{"compound": "orthorhombic PdAg2O2", "space_group": "Immm", "method": "LAK", "volume per atom [Å³ per atom]": 15, "experiment": "volume = 13.56 Å³/atom (diffraction)"}